Computed values

DFT (PBE) gives Bi-I a V/N of 36.8 Å^3/atom. When Bi (R-3m) is measured, the volume is 35.38 Å³/atom (diffraction). DFT (PBE) predicts that HfSiO4 (space group P-3m1) has a V/N of 22.8 Å^3/atom. Experimentally, HfSiO4 (I41/amd) has a volume of 10.73 Å³/atom (diffraction). PET-OMat-S (machine-learned potential) gives rhombohedral AgBiSe2 a V/N of 25.2 Å^3/atom. Experimentally, it has a volume of 24.77 Å³/atom (diffraction). r2SCAN meta-GGA gives PNbS4 (space group I-4, #82) (-2% biaxial strain in the (001) plane) a V/N of 25.4 Å^3/atom. EAM (force field) gives the Pt-Ni-Cu compound Pt3NiCu8 (space group Pmmm, #47) (+1.5% uniaxial strain along [100]) a V/N of 11.8 Å^3/atom. DFT (PBEsol) predicts that Zr4Al2SbP (space group Pm, #6) (-1.5% biaxial strain in the (001) plane) has a V/N of 18.9 Å^3/atom. r2SCAN meta-GGA gives Al3PAs2 (space group P3m1, #156) (-2.4% biaxial strain in the (0001) plane) a V/N of 21.3 Å^3/atom. r2SCAN+SOC gives Ta3SiGe4 (space group P-43m, #215) a V/N of 24.1 Å^3/atom.